Compound  Symmetry  Functional  Bulk modulus [GPa]  expt.
rock-salt ZrN  Fm-3m  GGA-PBE  250  bulk modulus = 216 GPa (single crystal, from measured single-crystal elastic constants)
Ca5OSe4  I4/mmm  SevenNet-l3i5 (machine-learned potential)  48  -
In$_3$P$_2$As  Imm2  PET-OMAD-S+D3(BJ) (machine-learned potential)  66  -
B$_2$NP  P3m1  LDA  229  -
cubic inverse perovskite Ca$_3$GeO  -  MACE-MPA-0 (machine-learned potential)  61  -
Ta₂MoCN₂  Amm2  PET-OMat-S (machine-learned potential)  304  -
ScNbN$_2$Br$_2$  P$\bar{6}$m2  rev-vdW-DF2  57  -
Ag$_4$PdCuSn$_2$  Pm  PET-OMat-S (machine-learned potential)  87  -
Co$_2$PtRh  Cmmm  PET-OMat-S (machine-learned potential)  83  -
PbSnS$_2$  P4/mmm  PET-OMat-S (machine-learned potential)  56  -
LiBi$_6$Se$_8$  R$\bar{3}$  PET-OMAD-S (machine-learned potential)  37  -
Au$_5$Cu$_3$Sn$_8$  P$\bar{3}$m1  PET-OMat-S (machine-learned potential)  72  -